r2SCAN+rVV10 shifted to the HSE06 gap run on Rb2BaCdP2 (Pmc21) finished: refractive index at long wavelengths = 2.77, electronic permittivity = 7.66, refractive index at 589 nm = 3.49, birefringence at long wavelengths = 0.129, birefringence at 589 nm = 0.545, onset of direct absorption at 1 per μm = 1.11 eV
r2SCAN shifted to the HSE06 gap run on bridgmanite (magnesium metasilicate) (Pnma, orthorhombic) finished: refractive index at long wavelengths = 1.74, electronic permittivity = 3.03, refractive index at 589 nm = 1.75, birefringence at long wavelengths = 0.004, birefringence at 589 nm = 0.004, Abbe number = 96 [expt.: refractive index 1.722 (orthorhombic perovskite, single crystal, at 589 nm, least principal value); MgSiO3 (Pbca): electronic permittivity 2.66 (along c, 60 K, polarised infrared reflectance); MgSiO3 (enstatite, Pbca): size of the birefringence 0.009 (single crystal, at 589 nm, natural gem mineral)]
r2SCAN+rVV10 shifted to the HSE06 gap run on C14H13N3O6 (P21) finished: refractive index at long wavelengths = 1.78, electronic permittivity = 3.16, refractive index at 589 nm = 1.84, birefringence at long wavelengths = 0.324, birefringence at 589 nm = 0.366, Abbe number = 17
r2SCAN+rVV10 shifted to the HSE06 gap run on C6H15SSb (P31c, trigonal) finished: refractive index at long wavelengths = 1.74, electronic permittivity = 3.03, refractive index at 589 nm = 1.77, birefringence at long wavelengths = 0.066, birefringence at 589 nm = 0.074, Abbe number = 33
r2SCAN+U shifted to the HSE06 gap run on cobalt pyrophosphate (P21/c, monoclinic) finished: refractive index at long wavelengths = 1.73, electronic permittivity = 2.99, refractive index at 589 nm = 1.75, birefringence at long wavelengths = 0.027, birefringence at 589 nm = 0.030, Abbe number = 59
r2SCAN+rVV10 shifted to the HSE06 gap run on rubidium protactinium uranium telluride Rb3PaU3Te8 (R-3m, rhombohedral) finished: refractive index at long wavelengths = 2.65, electronic permittivity = 7.03, refractive index at 589 nm = 2.22, birefringence at long wavelengths = 0.605, birefringence at 589 nm = 0.397, onset of direct absorption at 1 per μm = 1.12 eV
r2SCAN shifted to the HSE06 gap run on Na3SmTm2O6 (C2/m) finished: refractive index at long wavelengths = 1.82, electronic permittivity = 3.30, refractive index at 589 nm = 1.84, birefringence at long wavelengths = 0.094, birefringence at 589 nm = 0.101, Abbe number = 41
r2SCAN+rVV10 shifted to the HSE06 gap run on cesium aluminum telluride CsAlTe3 (P21/c, monoclinic) finished: refractive index at long wavelengths = 2.43, electronic permittivity = 5.90, refractive index at 589 nm = 2.72, birefringence at long wavelengths = 0.322, birefringence at 589 nm = 0.504, onset of direct absorption at 1 per μm = 2.33 eV
r2SCAN shifted to the HSE06 gap run on CdBeSe2 (Pmn21) finished: refractive index at long wavelengths = 2.45, electronic permittivity = 5.98, refractive index at 589 nm = 2.60, birefringence at long wavelengths = 0.113, birefringence at 589 nm = 0.128, onset of direct absorption at 1 per μm = 2.64 eV
r2SCAN shifted to the HSE06 gap run on Pb6O(BO3)3F (Pbcm) finished: refractive index at long wavelengths = 2.05, electronic permittivity = 4.21, refractive index at 589 nm = 2.12, birefringence at long wavelengths = 0.071, birefringence at 589 nm = 0.084, Abbe number = 21
r2SCAN shifted to the HSE06 gap run on Ba2CaIrO6 (Fm-3m) finished: refractive index at long wavelengths = 2.35, electronic permittivity = 5.52, refractive index at 589 nm = 2.81, onset of direct absorption at 1 per μm = 2.26 eV, calculated onset above band gap = 0.56 eV, onset of direct absorption at 10 per μm = 2.35 eV
r2SCAN shifted to the HSE06 gap run on YHS (P-6m2) finished: refractive index at long wavelengths = 2.58, electronic permittivity = 6.68, refractive index at 589 nm = 2.73, birefringence at long wavelengths = 0.025, birefringence at 589 nm = 0.049, onset of direct absorption at 1 per μm = 3.07 eV
r2SCAN+rVV10 shifted to the HSE06 gap run on AlGaHgTe2Se2 (C2, monoclinic) finished: refractive index at long wavelengths = 2.83, electronic permittivity = 8.00, refractive index at 589 nm = 3.29, birefringence at long wavelengths = 0.144, birefringence at 589 nm = 0.357, onset of direct absorption at 1 per μm = 1.78 eV
r2SCAN+U shifted to the HSE06 gap run on cesium nickel scandium fluoride CsNiScF6 (Imma, orthorhombic) finished: refractive index at long wavelengths = 1.49, electronic permittivity = 2.23, refractive index at 589 nm = 1.50, birefringence at long wavelengths = 0.024, birefringence at 589 nm = 0.026, Abbe number = 74
r2SCAN+rVV10 shifted to the HSE06 gap run on Cd2Sn2AsP3 (C2) finished: refractive index at long wavelengths = 3.26, electronic permittivity = 10.6, refractive index at 589 nm = 3.87, birefringence at long wavelengths = 0.030, birefringence at 589 nm = 0.069, onset of direct absorption at 1 per μm = 1.10 eV
r2SCAN shifted to the HSE06 gap run on barium indium niobate (P4/mmm, tetragonal) finished: refractive index at long wavelengths = 2.11, electronic permittivity = 4.45, refractive index at 589 nm = 2.17, birefringence at long wavelengths = 0.055, birefringence at 589 nm = 0.052, onset of direct absorption at 1 per μm = 3.90 eV
r2SCAN+rVV10 shifted to the HSE06 gap run on SrAsS3 (P21/c, monoclinic) finished: refractive index at long wavelengths = 2.34, electronic permittivity = 5.46, refractive index at 589 nm = 2.47, birefringence at long wavelengths = 0.053, birefringence at 589 nm = 0.059, Abbe number = 13
r2SCAN+U shifted to the HSE06 gap run on nickel antimonate (P321, trigonal) finished: refractive index at long wavelengths = 2.06, electronic permittivity = 4.26, refractive index at 589 nm = 2.15, birefringence at long wavelengths = 0.052, birefringence at 589 nm = 0.045, onset of direct absorption at 1 per μm = 2.53 eV
r2SCAN+rVV10 shifted to the HSE06 gap run on thallium lanthanum terbium selenide Tl3LaTb2Se6 (C2/m, monoclinic) finished: refractive index at long wavelengths = 2.72, electronic permittivity = 7.40, refractive index at 589 nm = 2.98, birefringence at long wavelengths = 0.061, birefringence at 589 nm = 0.083, onset of direct absorption at 1 per μm = 2.79 eV
r2SCAN+rVV10 shifted to the HSE06 gap run on copper platinum bromide Cu2PtBr5 (P1, triclinic) finished: refractive index at long wavelengths = 3.70, electronic permittivity = 13.7, refractive index at 589 nm = 2.10, birefringence at long wavelengths = 2.530, birefringence at 589 nm = 1.911, onset of direct absorption at 1 per μm = 0.96 eV
r2SCAN shifted to the HSE06 gap run on Rb4HfO4 (P-1) finished: refractive index at long wavelengths = 1.67, electronic permittivity = 2.80, refractive index at 589 nm = 1.70, birefringence at long wavelengths = 0.010, birefringence at 589 nm = 0.011, Abbe number = 40
r2SCAN shifted to the HSE06 gap run on thallium aluminum tin fluoride TlAlSn2F8 (P-1, triclinic) finished: refractive index at long wavelengths = 1.75, electronic permittivity = 3.05, refractive index at 589 nm = 1.79, birefringence at long wavelengths = 0.087, birefringence at 589 nm = 0.112, Abbe number = 24
r2SCAN+U shifted to the HSE06 gap run on TaFeLaCaO6 (Pc, monoclinic) finished: refractive index at long wavelengths = 2.11, electronic permittivity = 4.47, refractive index at 589 nm = 2.18, birefringence at long wavelengths = 0.033, birefringence at 589 nm = 0.044, Abbe number = 24
r2SCAN shifted to the HSE06 gap run on barium osmium hydride Ba2OsH6 (Fm-3m, cubic) finished: refractive index at long wavelengths = 2.07, electronic permittivity = 4.27, refractive index at 589 nm = 2.13, Abbe number = 21, onset of direct absorption at 1 per μm = 3.46 eV, calculated onset above band gap = 0.36 eV